Simulation summary

SevenNet-l3i5 (machine-learned potential) gives Zr4TaNbSi4 [No. 83] a heat of formation of -0.83 eV atom⁻¹. HSE06 hybrid DFT predicts that Rb2PdF6 [No. 225] has a heat of formation of -2.21 eV atom⁻¹. r2SCAN meta-GGA predicts that Ga2GeO5 [No. 63] has a heat of formation of -1.93 eV atom⁻¹. PET-OMat-S (machine-learned potential) gives TiTaWAl [F-43m] a heat of formation of -0.17 eV atom⁻¹. r2SCAN+SOC predicts that Y2C [No. 164] (remark: doubtful: it includes the strain energy of another functional's geometry) has a heat of formation of -0.44 eV atom⁻¹. r2SCAN+SOC predicts that Ti3Mo2C5 [C2/m] has a heat of formation of -0.68 eV atom⁻¹. SevenNet-l3i5+D3(BJ) (machine-learned potential) predicts that CaSb2F12 [C2] has a heat of formation of -2.70 eV atom⁻¹. r2SCAN meta-GGA gives FeRhNi2 [No. 139] a heat of formation of -0.12 eV atom⁻¹. r2SCAN+SOC gives Ga7Te10 [No. 155] (remark: doubtful: it includes the strain energy of another functional's geometry) a heat of formation of -0.40 eV atom⁻¹. Experimentally, Ga7Te10 (R32) has a formation enthalpy of -958 kJ/mol (relying on a tabulated enthalpy of Ga₂Te₃, at 298 K, by the electromotive force method). DFT (PBEsol) predicts that Ir2InGa [No. 123] has a heat of formation of -0.24 eV atom⁻¹. PET-OMat-S (machine-learned potential) gives SrAgCrTe3 [No. 11] a heat of formation of -0.64 eV atom⁻¹. TM predicts that TiPt2Cu [P4/mmm] (remark: doubtful: it includes the strain energy of another functional's geometry) has a heat of formation of -0.67 eV atom⁻¹. r2SCAN meta-GGA gives VMo4Ge3 [I4/mcm] a heat of formation of -0.20 eV atom⁻¹. DFT-LDA predicts that Ge5Si [P-62m] (remark: doubtful: it includes the strain energy of another functional's geometry) has a heat of formation of 0.02 eV atom⁻¹. DFT-LDA gives Ti6Ni7Al16 [Fm-3m] (remark: doubtful: it includes the strain energy of another functional's geometry) a heat of formation of -0.59 eV atom⁻¹. DFT-LDA predicts that Sc4GaC2Sb [No. 187] (remark: doubtful: it includes the strain energy of another functional's geometry) has a heat of formation of -0.70 eV atom⁻¹. DFT-LDA predicts that Mg2MnCdS2Te2 [No. 8] (remark: doubtful: it includes the strain energy of another functional's geometry) has a heat of formation of -0.67 eV atom⁻¹. PET-OMAD-S (machine-learned potential) predicts that Mg5Rh4Pd [No. 123] has a heat of formation of -0.47 eV atom⁻¹. DFT (PBEsol) gives In4Hf3O12 [No. 1] a heat of formation of -2.58 eV atom⁻¹. WC gives Cs2SrMgBr6 [No. 225] (remark: doubtful: it includes the strain energy of another functional's geometry) a heat of formation of -1.96 eV atom⁻¹. DFT (PBEsol) predicts that CuSn2 [No. 62] has a heat of formation of -0.02 eV atom⁻¹. DFT (PBEsol) gives In3AlP2Sb2 [Amm2] a heat of formation of -0.13 eV atom⁻¹. r2SCAN meta-GGA gives FrK2F3 [No. 164] a heat of formation of -2.84 eV atom⁻¹. DFT (PBEsol) gives Zr2Pd2InBi [I-42d] a heat of formation of -0.64 eV atom⁻¹. MS-B86bl gives Ta5NbSi4 [No. 83] a heat of formation of -0.53 eV atom⁻¹. mBEEF predicts that Sc4IrNi2 [No. 166] (remark: doubtful: it includes the strain energy of another functional's geometry) has a heat of formation of -0.60 eV atom⁻¹. HSE06 hybrid DFT predicts that NaIO3 [No. 62] has a heat of formation of -0.84 eV atom⁻¹. In experiments on it, the formation enthalpy is -481.8 kJ/mol (298.15 K, National Bureau of Standards evaluation of thermochemical measurements). PET-OMat-S (machine-learned potential) predicts that Ni6Co5Pt [Pm] has a heat of formation of 0.00 eV atom⁻¹. HSE06+D3(BJ) predicts that NbW2S3Te2Se [No. 8] (remark: doubtful: it includes the strain energy of another functional's geometry) has a heat of formation of -0.71 eV atom⁻¹. r2SCAN meta-GGA predicts that BaYAgSe3 [Cmcm] has a heat of formation of -1.81 eV atom⁻¹. PET-OMat-S (machine-learned potential) predicts that Ta8AgAu3 [No. 1] has a heat of formation of 0.03 eV atom⁻¹. vdW-DF2 gives Zr3Ti2Ag [No. 123] (remark: doubtful: it includes the strain energy of another functional's geometry) a heat of formation of 0.01 eV atom⁻¹.